First-principles data

crystal  symmetry  observed  functional  volume [Å³/atom]
orthorhombic MgBaF₄  Cmcm  MgBaF4 (Cmc21): volume 14.43 Å³/atom (10 K, diffraction)  r2SCAN  14.1